With HSE06 hybrid DFT, we obtain for LiPtH in P4/mmm a computed band gap Eg of 0.00 eV.
Calculations on L12 CrPt3 (+0.75% (110) biaxial strain) with HSE06 hybrid DFT yield a computed band gap Eg of 0.00 eV.
Calculations on W5Mo in P4/mmm with r²SCAN-L yield a computed band gap Eg of 0.00 eV.
As measured, unstrained Sn2S3 (Pnma) has a band gap of 1.14 eV (powder, optical measurement). With DFT-LDA, we obtain for ottemannite tin sesquisulfide (-1.5% biaxial (001) strain at constant perpendicular cell length) a computed band gap Eg of 0.17 eV.
With PBE0, we obtain for SrCaO4 in C2 (+3% biaxial (001) strain at constant perpendicular cell length) a computed band gap Eg of 5.71 eV.
Calculations on CuIn2 in Fm-3m with HISS yield a computed band gap Eg of 0.00 eV.
With DFT-LDA, we obtain for In4As2NP in Cm (+2% [001] uniaxial strain) a computed band gap Eg of 0.00 eV.
With r2SCAN meta-GGA, we obtain for Cd2Be2S3Se in Amm2 (at 7.5 GPa) a computed band gap Eg of 2.21 eV.
Calculations on SiSn in P-6m2 with SCAN0 yield a computed band gap Eg of 1.44 eV.
With HSEsol+SOC, we obtain for YCdIn2 in C2/m a computed band gap Eg of 0.00 eV.
Calculations on Zn6Ta3VO16 in Cm with DFT (PBEsol) yield a computed band gap Eg of 3.14 eV.
With HSEsol, we obtain for Cs2AuBr in Fm-3m a computed band gap Eg of 3.59 eV.
With LDA (VWN), we obtain for Rh4Ni in I4/m (at 2.5 GPa) a computed band gap Eg of 0.00 eV.
With HSE12s, we obtain for Pt6CdAg3 in Pm (+1.5% (010) biaxial strain) a computed band gap Eg of 0.00 eV.
Calculations on TiSiC2 in P-4m2 with mBJ yield a computed band gap Eg of 1.10 eV.
With rVV10, we obtain for KZnCl3 in Cmc2_1 a computed band gap Eg of 3.64 eV.
With DFT (PBEsol), we obtain for MoAl3Cu2 in P4/mmm a computed band gap Eg of 0.00 eV.
Calculations on La2NiSi3 in Pmm2 with r2SCAN meta-GGA yield a computed band gap Eg of 0.00 eV.
Experimentally, AgAlO2 (β, cristobalite type) has a band gap of 2.83 eV. With OFR2, we obtain for 2H delafossite silver aluminate a computed band gap Eg of 1.62 eV.
Calculations on barium hexafluorotitanate in Fm-3m with DFT-LDA yield a computed band gap Eg of 5.13 eV.
With HSE06 hybrid DFT, we obtain for SnSi4Ge2C in Cm (-3% (001) biaxial strain) a computed band gap Eg of 0.00 eV.
Calculations on BaPtZnIn in R3m (+1.5% uniaxial strain along [0001]) with HSE12s+SOC yield a computed band gap Eg of 0.00 eV.
Experiment gives unstrained Mn2AlB2 (Cmmm) a band gap of 0 eV (metallic, no gap). Calculations on manganese aluminum boride MAB phase (+2% [100] uniaxial strain) with r2SCAN meta-GGA yield a computed band gap Eg of 0.00 eV.
Calculations on Zn4Si3GeN8 in P1 (at a pressure of 6 GPa) with PBE0 yield a computed band gap Eg of 5.52 eV.